DFT results

Compound	Symmetry	Case	Functional	Remark	Result	lab value
MoI3	Pmmn	-	rVV10	-	largest local magnetic moment (spin contribution) 1.829 μB	-
MnAuCs₂Br₆ (100)	I4/mmm, no. 139	3.9 Å thick layer	HSE06 hybrid DFT	-	largest local magnetic moment (spin contribution) 4.052 μB	-
AlNaPH	P6₃mc, no. 186	neutral Cu interstitial defect, 72-atom supercell	HSE06 hybrid DFT	-	largest local magnetic moment (spin contribution) 0.060 μB	-
SrHfO3	R-3c	neutral Hf vacancy, 30-atom cell	MGGAC	doubtful: the cell's symmetry or starting geometry may have kept it from a lower structure	largest local magnetic moment (spin contribution) 0.489 μB	-
corundum-type Ti2O3	R-3c	Mn substituting for Ti, 1 in 16	HSE12s	-	largest local magnetic moment (spin contribution) 4.404 μB	-
VMgO₃	Cmcm, no. 63	-	DFT (PBEsol)	-	largest local magnetic moment (spin contribution) 0.754 μB	-
Mn₂Cl₂BrI	Cm, no. 8	-	optB88-vdW	-	largest local magnetic moment (spin contribution) 4.587 μB	-
Mn₂MgCl₆	C2/m, no. 12	-	r²SCAN+rVV10	not the ground state	largest local magnetic moment (spin contribution) 4.566 μB	-
LiCu3MnSe4	P-43m	-	HSE06 hybrid DFT	-	largest local magnetic moment (spin contribution) 4.075 μB	-
rutile-type RuO₂	-	Er substituting for Ru, 1 of 8 replaced	r²SCAN-L	-	largest local magnetic moment (spin contribution) 2.798 μB	-
Mg2Cd2S3Se	R3m	neutral Mg vacancy (next to 3 S and 1 Se), 32-atom cell	DFT-LDA	-	largest local magnetic moment (spin contribution) 0.000 μB	-
CoLaSrH₆	F4̄3m, no. 216	-	r²SCAN+SOC	doubtful	largest local magnetic moment (spin contribution) 1.371 μB	-
Cu₅AgCo (112̄0)	R3m, no. 160	5.2 Å thick layer	r2SCAN meta-GGA	-	largest local magnetic moment (spin contribution) 2.100 μB	-
double perovskite ReLa₂LiO₆ (010)	-	11.3 Å thick layer	DFT (PBEsol)	doubtful: differences from other cells or methods may come from unequal k-meshes, smearings or other settings	largest local magnetic moment (spin contribution) 1.171 μB	-
Cu₂Te₂O₅Cl₂	P4̄, no. 81	-	r2SCAN meta-GGA	not the ground state	largest local magnetic moment (spin contribution) 0.659 μB	ordered moment = 0.88 μB (single crystal, for Cu, 2 K, single-crystal neutron diffraction with polarimetry)
cubic perovskite AlPrO₃	-	-	r2SCAN meta-GGA	-	largest local magnetic moment (spin contribution) 1.842 μB	-
YCu2O4	I41/a	-	HSE06 hybrid DFT	-	largest local magnetic moment (spin contribution) 0.458 μB	-
Pu2O2S	P-3m1	-	BEEF-vdW	-	largest local magnetic moment (spin contribution) 4.982 μB	-
rock-salt CaO	-	Si substituting for O, 1 of 16 replaced	r2SCAN meta-GGA	doubtful	largest local magnetic moment (spin contribution) 0.894 μB	-
RhFeBaAs₂ (100)	I4̄m2, no. 119	4.0 Å thick layer	mTASK	-	largest local magnetic moment (spin contribution) 3.198 μB	-
AlRuSr₂O₆	Fm3̄m, no. 225	-	r2SCAN meta-GGA	not the ground state	largest local magnetic moment (spin contribution) 1.963 μB	-
MoEuO₄	I4₁/a, no. 88	-	r²SCAN+SOC	-	largest local magnetic moment (spin contribution) 6.332 μB; maximum on-site orbital magnetic moment (absolute value) 0.390 μB	-
CrRbSe₂ (112̄0)	R3̄m, no. 166	3.8 Å thick layer	r²SCAN+rVV10	-	largest local magnetic moment (spin contribution) 3.090 μB	-
ZrCu₂F₈	I422, no. 97	-	HISS	-	largest local magnetic moment (spin contribution) 0.859 μB	-